Computed values

Crystal & Symmetry & Functional & Result & experiment \\
\hline
PbSb2F12 & P-3 & r²SCAN & volume 16.2 Å³/atom & - \\
FeF$_4$ (iron fluoride) & R$\bar{3}$, No. 148 & GGA-PBE & density 3.02 g/cm³; energy above competing phases 8 meV/atom; cohesive energy 3.84 eV/atom & - \\
Mn$_2$CrF$_6$ (manganese chromium fluoride) & P4$_2$/mnm, No. 136 & r²SCAN+U & net magnetic moment 0.00 μB/atom & - \\
FeNb2O6 & P42/mnm & r²SCAN & volume 11.5 Å³/atom & FeNb2O6 (Pbcn): volume 11.43 Å³/atom (diffraction) \\
K$_4$Zr$_3$Sn$_2$S$_{10}$ (potassium zirconium tin sulfide) & C2, No. 5 & r²SCAN+rVV10 & density 3.39 g/cm³; energy above competing phases 3 meV/atom; cohesive energy 4.62 eV/atom & - \\
Na$_3$Ni$_3$MnO$_8$ (sodium nickel manganese oxide) & C2/m, No. 12 & r²SCAN+U & energy above competing phases 10 meV/atom; states at Fermi level 0.27 per eV per atom & - \\
LiAg$_2$TaO$_4$ (lithium silver tantalum oxide) & C2/c, No. 15 & GGA-PBE & volume 13.3 Å³/atom & - \\
Gd-Pd-Hg compound GdPdHg & P$\bar{6}$2m, No. 189 & r²SCAN & largest atomic moment 7.14 μB; magnetisation 1.33 T; size of the spin polarisation at Fermi level 13 %; lead of parallel spins over the best other order 9 meV per magnetic atom & - \\
Rb$_3$CuZrS$_4$ (rubidium copper zirconium sulfide) & P2$_1$, No. 4 & r²SCAN & volume 30.8 Å³/atom & - \\
Mn-Ru compound Mn$_3$Ru & I4/mmm, No. 139 & r²SCAN & net magnetic moment 1.01 μB/atom & - \\
U$_2$BC & C2/m, No. 12 & GGA-PBE & volume 13.7 Å³/atom & - \\
Mg$_3$FeH$_6$ (magnesium iron hydride) & Cmcm, No. 63 & r²SCAN & density 2.64 g/cm³; energy above competing phases 32 meV/atom; cohesive energy 2.64 eV/atom & - \\
ZnTh2HfP2N8 & C2 & GGA-PBEsol & formation energy -1.19 eV/atom & - \\
MgFeMo$_2$O$_8$ (magnesium iron molybdenum oxide) & P2, No. 3 & r²SCAN+U & energy above competing phases 6 meV/atom & - \\
Mn4OSe3 & P-4m2 & r²SCAN+rVV10 & density 4.81 g/cm³; cohesive energy 4.23 eV/atom & - \\
ordered MnBr$_{1.5}$Cl$_{0.5}$ & P2$_1$, No. 4 & r²SCAN+U+rVV10 & formation energy -1.31 eV/atom & - \\
Na$_3$Ni$_4$B$_4$O$_{12}$ & R3, No. 146 & r²SCAN+U & calculated least direct gap 0.16 eV & - \\
Fe$_8$N$_7$ (iron nitride) & P$\bar{4}$2m, No. 111 & r²SCAN & density 5.42 g/cm³; energy above competing phases 115 meV/atom; cohesive energy 4.75 eV/atom; states at Fermi level 0.28 per eV per atom & - \\
Tl$_2$HfCl$_6$ (thallium hafnium chloride) & Fm$\bar{3}$m, No. 225 & r²SCAN+rVV10 & volume 26.9 Å³/atom & - \\
Rb$_2$PdSb$_2$ (rubidium palladium antimonide) & Cmcm, No. 63 & HSE & calculated least direct gap 1.67 eV & - \\
LuCuTe$_2$ (lutetium copper telluride) & P2/m, No. 10 & r²SCAN & net magnetic moment 0.00 μB/atom & - \\
MnNa$_2$TeO$_6$ & P$\bar{3}$1c, No. 163 & r²SCAN+U & formation energy -1.77 eV/atom & - \\
Zn$_2$FeO$_3$ (zinc iron oxide) & Cmc2$_1$, No. 36 & r²SCAN+U & volume 12.1 Å³/atom & - \\
CeTa$_3$O$_9$ (cerium tantalum oxide) & Ima2, No. 46 & r²SCAN & largest atomic moment 0.91 μB; magnetisation 0.00 T; lead of parallel spins over the best other order -3.6 meV per magnetic atom & - \\